With r2SCAN, we obtain for Sn2RhIrMg4 (No. 187) a unit cell dimension a of 4.535 Å and a lattice constant c of 8.616 Å.
Calculations on Cd_Al (site 2 of 4) in ordered AlTe0.5Se0.5 (No. 156) (1 out of 16) with r2SCAN+D3(BJ) yield a unit cell dimension a of 3.950 Å, a lattice constant c of 16.47 Å, a mean dopant–neighbour distance over the 4 closest atoms of 2.650 Å and a per-atom volume change ΔV/V0 of -0.466 %.
With r2SCAN, we obtain for Ba2SrV2O8 (R-3m) a unit cell dimension a of 5.747 Å and a lattice constant c of 21.06 Å.
With r2SCAN+D3(BJ), we obtain for Te_Se (site 7 of 7) in ordered Sn0.75Ge0.25S0.25Se1.75 (No. 156) (1 out of 28) a unit cell dimension a of 3.762 Å, a lattice constant c of 24.72 Å, a mean dopant–neighbour distance over the 3 closest atoms of 2.860 Å and a per-atom volume change ΔV/V0 of 0.884 %.
Calculations on B_C in SnSi4CGe4 (No. 119) (1 out of 5) with r2SCAN yield a unit cell dimension a of 3.813 Å, a lattice constant c of 27.65 Å, a mean dopant–neighbour distance over the 4 closest atoms of 2.222 Å and a per-atom volume change ΔV/V0 of 0.626 %.
With r2SCAN, we obtain for S_Se (site 1 of 2) in Y4AsSe3 (No. 65) (1 out of 12) a unit cell dimension a of 8.153 Å, a cell parameter along the b axis of 11.53 Å, a lattice constant c of 4.078 Å, a mean dopant–neighbour distance over the 6 closest atoms of 2.886 Å and a per-atom volume change ΔV/V0 of -0.814 %.
With r2SCAN, we obtain for WTaSi (No. 62) a unit cell dimension a of 6.760 Å, a cell parameter along the b axis of 3.396 Å and a lattice constant c of 8.046 Å.
Calculations on Ge_C (next to 6 Ti) in TaTi3C2 (No. 166) (1 out of 8) with r2SCAN yield a unit cell dimension a of 6.303 Å, a lattice constant c of 14.55 Å, a mean dopant–neighbour distance over the 6 closest atoms of 2.370 Å and a per-atom volume change ΔV/V0 of 4.009 %.
With r2SCAN, we obtain for Ti substituting for Ta in SrTa2Nb2O6 (P4/mmm) (1 in 6) a unit cell dimension a of 4.150 Å, a lattice constant c of 8.069 Å, a mean dopant–neighbour distance over the 5 closest atoms of 2.051 Å and a per-atom volume change ΔV/V0 of -0.612 %.
With r2SCAN, we obtain for Al_Zn in ordered Mg0.625Zn0.375 (No. 193) (1 out of 12) a unit cell dimension a of 8.015 Å, a lattice constant c of 5.530 Å, a mean dopant–neighbour distance over the 11 closest atoms of 2.939 Å and a per-atom volume change ΔV/V0 of 0.628 %.
With PBEsol, we obtain for Mn_W in tungsten hemiboride (No. 140) (Mn doping level: 6.25%) a unit cell dimension a of 5.518 Å, a lattice constant c of 4.715 Å, a mean dopant–neighbour distance over the 15 closest atoms of 2.710 Å and a per-atom volume change ΔV/V0 of -1.409 %.
With PBEsol, we obtain for GaTl8 (No. 12) a unit cell dimension a of 11.83 Å, a cell parameter along the b axis of 11.55 Å, a lattice constant c of 3.826 Å, a crystal density of 11.43 g/cm³, a nearest-neighbor distance averaged over all atoms of 3.236 Å and an average bond length from Ga to its 8 closest atoms of 3.198 Å.
Calculations on InPdPtSc (No. 216) with r2SCAN yield a unit cell dimension a of 6.536 Å.
With r2SCAN, we obtain for I_S in ordered Na0.5Li0.5HS (No. 5) (1 out of 8) a unit cell dimension a of 5.818 Å, a cell parameter along the b axis of 5.810 Å, a lattice constant c of 6.786 Å, a ⟨dNN⟩ at the dopant site of 2.470 Å and a per-atom volume change ΔV/V0 of 3.796 %.
Calculations on Sn substituting for Bi in Sr3Bi2 (P-3m1) (1 in 12) with r2SCAN yield a unit cell dimension a of 5.663 Å, a lattice constant c of 7.332 Å, a mean dopant–neighbour distance over the 8 closest atoms of 3.519 Å and a per-atom volume change ΔV/V0 of -0.428 %.
Calculations on Pb_In in indium pyrosilicate (No. 227) (1 out of 8) with r2SCAN yield a unit cell dimension a of 9.477 Å, a mean dopant–neighbour distance over the 2 closest atoms of 2.200 Å and a per-atom volume change ΔV/V0 of 1.438 %.
With r2SCAN, we obtain for Br_O in OsAcCaO6 (No. 149) (1 out of 18) a unit cell dimension a of 5.564 Å, a lattice constant c of 5.268 Å, a ⟨dNN⟩ at the dopant site of 2.612 Å and a per-atom volume change ΔV/V0 of 2.764 %.
Calculations on ZnAg4 (No. 12) with r2SCAN yield a unit cell dimension a of 4.852 Å, a cell parameter along the b axis of 14.70 Å and a lattice constant c of 2.912 Å.
With r2SCAN, we obtain for Sn_B in MnB2GeO6 (No. 148) (1 out of 8) a unit cell dimension a of 4.742 Å, a lattice constant c of 15.01 Å, a mean dopant–neighbour distance over the 3 closest atoms of 1.963 Å and a per-atom volume change ΔV/V0 of 6.370 %.
With PBEsol, we obtain for hexagonal magnesium boronitride a unit cell dimension a of 3.536 Å and a lattice constant c of 16.03 Å. In the lab, it shows a = 3.545, c = 16.035 Å (diffraction).
Calculations on I substituting for Te (site 2 of 4) in NbMo3Se4Te4 (P3m1) (6.25% I) with r2SCAN+rVV10 yield a unit cell dimension a of 3.459 Å, a lattice constant c of 27.17 Å, a mean dopant–neighbour distance over the 3 closest atoms of 2.827 Å and a per-atom volume change ΔV/V0 of 0.154 %.
With r2SCAN, we obtain for Co_Ge (4-fold site) in trigermanium tetranitride (No. 141) (1 out of 12) a unit cell dimension a of 5.821 Å, a lattice constant c of 8.235 Å, a mean dopant–neighbour distance over the 4 closest atoms of 1.906 Å and a per-atom volume change ΔV/V0 of 0.348 %.
With r2SCAN, we obtain for ZnPd6W (No. 123) a unit cell dimension a of 3.887 Å and a lattice constant c of 7.777 Å.
Calculations on Ag_Mg in InMgSrBa (No. 216) (1 out of 8) with r2SCAN yield a unit cell dimension a of 8.376 Å, a mean dopant–neighbour distance over the 8 closest atoms of 3.513 Å and a per-atom volume change ΔV/V0 of -1.088 %.
Calculations on Na_Ga in zinc-blende gallium(III) antimonide (1 out of 16) with r2SCAN yield a unit cell dimension a of 6.169 Å, a mean dopant–neighbour distance over the 4 closest atoms of 2.874 Å and a per-atom volume change ΔV/V0 of 1.846 %.
With r2SCAN, we obtain for Cd_Al (site 1 of 2) in ordered Ga0.25Al0.75As (No. 121) (1 out of 12) a unit cell dimension a of 5.672 Å, a lattice constant c of 11.50 Å, a mean dopant–neighbour distance over the 4 closest atoms of 2.614 Å and a per-atom volume change ΔV/V0 of 1.184 %.
With r2SCAN, we obtain for Cd_Ni in L12 trinickel silicide (1 out of 24) a unit cell dimension a of 3.498 Å, a mean dopant–neighbour distance over the 12 closest atoms of 2.562 Å and a per-atom volume change ΔV/V0 of 2.933 %.
Calculations on Fe substituting for Co (next to 9 Co and 3 Ni) in Co3Ni2Cu3 (R3m) (8.33% Fe) with r2SCAN yield a unit cell dimension a of 2.479 Å, a lattice constant c of 49.54 Å, a mean dopant–neighbour distance over the 12 closest atoms of 2.475 Å and a per-atom volume change ΔV/V0 of 0.394 %.
With r2SCAN, we obtain for Sn6GeSi5 (No. 6) a unit cell dimension a of 7.386 Å, a cell parameter along the b axis of 4.255 Å and a lattice constant c of 10.45 Å.
With r2SCAN, we obtain for O_S (next to 2 Cd, 1 Cu and 1 Ga) in GaCdCuS3 (No. 8) (1 out of 18) a unit cell dimension a of 12.79 Å, a cell parameter along the b axis of 3.829 Å, a lattice constant c of 5.520 Å, a mean dopant–neighbour distance over the 4 closest atoms of 2.341 Å and a per-atom volume change ΔV/V0 of -1.254 %.
Calculations on Ga_Fe in Heusler FeCo2Si (1 out of 8) with r2SCAN yield a unit cell dimension a of 5.600 Å, a mean dopant–neighbour distance over the 8 closest atoms of 2.448 Å and a per-atom volume change ΔV/V0 of 0.007 %.
With r2SCAN+D3(BJ), we obtain for Ge_Te in 1T-titanium(IV) telluride (No. 164) (1 out of 18) a unit cell dimension a of 3.768 Å, a lattice constant c of 6.491 Å, a mean dopant–neighbour distance over the 3 closest atoms of 2.588 Å and a per-atom volume change ΔV/V0 of -1.489 %.